Simulation summary

r²SCAN predicts that ordered PtGe$_{0.5}$Si$_{0.5}$ in Pmc2$_1$, no. 26 has a density of states within about 0.4 eV of the Fermi level of 0.240 states/eV per atom.
PET-OMat-S (machine-learned potential) predicts that the AlIn$_2$P$_2$As(11-20) surface in P3m1, no. 156 (t$_{film}$ = 4.2 Å) has a surface energy of 0.50 J/m².
HSE06 gives a sheet of LiCuHf2Se5 in Cmcm (2 layers) an electron affinity of 4.08 eV.
PBE gives the Ni$_2$BaP$_2$(101) surface in I4/mmm, no. 139 (t$_{film}$ = 11.3 Å) a density of states within about 0.2 eV of the Fermi level of 0.680 states/eV per atom.
PBE+D3(BJ) predicts that PtSnS$_2$Se$_2$ in Pm, no. 6 has a bulk modulus of 46 GPa.
In experiments on C (diamond, Fd-3m), the band gap is 5.45 eV (undoped). HSE06 predicts that bct carbon in I4/mmm, no. 139 has a calculated band gap of 3.47 eV.
PBE predicts that a (110) film of LaAu (about 10 Å thick, with Sc for the outermost La) has a density of states within about 0.2 eV of the Fermi level of 0.943 states/eV per atom.
PBEsol0 gives the ZnMg$_2$O$_3$(001) surface in Immm, no. 71 (t$_{film}$ = 9.1 Å) an electron affinity of 2.23 eV.
RPBE predicts that the D019 SnTi$_3$(0001) surface in P6$_3$/mmc, no. 194 (t$_{film}$ = 4.7 Å) (remark: doubtful: it includes the strain energy of another functional's geometry) has a surface energy of 1.43 J/m².
Measurements on Sb2SeTe2 (R-3m) find a band gap of 0.34 eV (296 K, optical transmission). RPBE+D3(BJ) gives tetradymite-type Sb2SeTe2 in R-3m a calculated band gap of 0.00 eV.
PBE gives the (010) surface of Li2VO3 in Cc (12.7 Å film) a surface energy of 0.81 J/m².
r²SCAN predicts that the Ta$_3$GeSi$_5$(001) surface in C2, no. 5 (t$_{film}$ = 13.3 Å) (remark: doubtful: it includes the strain energy of another functional's geometry) has a surface energy of 2.51 J/m².
Experimentally, Pt2Si (I4/mmm) has a work function of 5.6 eV. PBE gives a (100) slab of diplatinum silicide (Pt$_2$Si) in I4/mmm, no. 139 (t$_{film}$ = 6.0 Å) a work function of 5.05 eV.
PBE predicts that a neutral S monovacancy in a sheet of WSSe (supercell size: 36 atoms, reference: pure elements) has a defect formation energy of 3.07 eV.
PBE predicts that the (11-20) surface of AgCuCl2 in P3m1 (5.9 Å film) has an electron affinity of 4.02 eV.
PBEsol predicts that a substitutional F impurity at the O site (site 3 of 3) in beta-GaInO$_3$ (with 16.7% fluorine) has a lattice constant a of 13.24 Å, a lattice constant b of 3.252 Å, a lattice constant c of 6.192 Å, a mean distance from the doped site to its nearest neighbour of 1.897 Å and a change in volume per atom of 5.756 %.